Computed values

Compound; Symmetry; Case; Theory; Remark; Result; experimental value
ordered BeSiP0.5Sb1.5; C2, No. 5; -; PBEsol0+SOC; -; calculated band gap 1.51 eV; -
Mg3HgS4; P-43m; +2% biaxial strain in the (110) plane; PBEsol; -; "energy relative to the unstrained cell 5.090 meV/atom; mean in-plane stress, positive in tension 1.807 GPa"; -
Ba4Cu3Au; P-6m2, No. 187; -; r2SCAN; -; "density of states within about 0.4 eV of the Fermi level 0.750 states/eV per atom; highest zone-centre vibration of the computed cell 148.7 cm⁻¹; energy of mixing from BaCu and BaAu in the P63/mmc structure -18.29 meV/atom"; -
HfZrIr2As2; P-4m2; -; PET-OMat-S (machine-learned potential); without LO-TO splitting; highest zone-center phonon 237 cm-1; -
NbRu2Mo3; Amm2, No. 38; -; PET-OMAD-S (machine-learned potential); doubtful: the cell is unstable against strain in DFT; bulk modulus 254 GPa; -
chalcopyrite ZnGeAs2; I-42d; -3% uniaxial strain along [100]; PBEsol+D3(BJ); -; calculated smallest direct gap 0.291 eV; unstrained ZnGeAs2 (I-42d): band gap = 1.15 eV
CdSiPAs; I212121; -; CAM-B3LYP; -; calculated band gap 4.44 eV; -
AsTeCl; C2/m, No. 12; -; MN12-SX; -; calculated band gap 1.17 eV; -
RaMgPH; P3m1, No. 156; -; PET-MAD-S 1.6+D3(BJ) (machine-learned potential); -; volume 23.1 Å³/atom; -
Al7As2Sb5; R3m; +2% uniaxial strain along [11-20], other dimensions held; PET-OMAD-S (machine-learned potential); -; lowest optical phonon at the zone centre (negative if imaginary) 31.28 cm⁻¹; -
Be5Pt; F-43m, No. 216; ε_biax = -3.6% in the (001) plane; PET-OMat-S (machine-learned potential); -; volume 8.4 Å³/atom; -
ordered Nb0.5Ta0.5SiC2; P3m1, No. 156; -0.8% [11-20] uniaxial strain; optB88-vdW; -; volume 12.4 Å³/atom; -
BiInSb2S6; R3m; -; r2SCAN+D3(BJ); -; volume 24.2 Å³/atom; -
ordered Si0.5Ge0.5Cl2; Pmn2_1, No. 31; ε_biax = +1% in the (100) plane; LDA; -; lowest optical phonon at the zone centre (negative if imaginary) 17.89 cm⁻¹; -
Fe4Cu5; I4/mmm; -; MACE-MPA-0 (machine-learned potential); without LO-TO splitting; highest zone-center phonon 225 cm-1; -
chalcopyrite CuAlSe2; -; +1.5% [110] uniaxial strain; PBEsol; -; lowest optical phonon at the zone centre (negative if imaginary) 60.73 cm⁻¹; -
Y2Au3Si; R-3m, No. 166; -; LDA; -; density of states within about 0.2 eV of the Fermi level 0.633 states/eV per atom; -
NbMoSi; Ima2, No. 46; -; r2SCAN; -; "electron-phonon coupling constant λ 0.684; electrons' mean free path at 300 K 2.808 nm"; -
TaNbV2O10; Amm2; -; evGW0@r2SCAN; -; calculated smallest direct gap 3.654 eV; -
RbKPdBrCl3; Pm, No. 6; -; PBEsol; doubtful; hole mass (harmonic mean over directions) 3.492 m_e; -
Sc2SeP; R-3m, No. 166; -; PBEsol; -; "elastic constant C13 62.90 GPa; elastic constant C33 158.8 GPa; elastic constant C44 79.26 GPa; Drude plasma energy (mean over directions) 4.574 eV; Drude plasma energy (in the basal plane) 4.964 eV; Drude plasma energy (along c) 3.673 eV"; -
In4SSeTe4; Pm; on the lattice of Sb4SSeTe4; HSE06+D3(BJ); -; calculated band gap 0.35 eV; -
WB4; P63/mmc; -; PBEsol; -; resistivity at 300 K 11.8 μΩ cm; -
La2LuO3; P-3m1, No. 164; -; PBEsol; -; density of states within about 0.2 eV of the Fermi level 0.453 states/eV per atom; -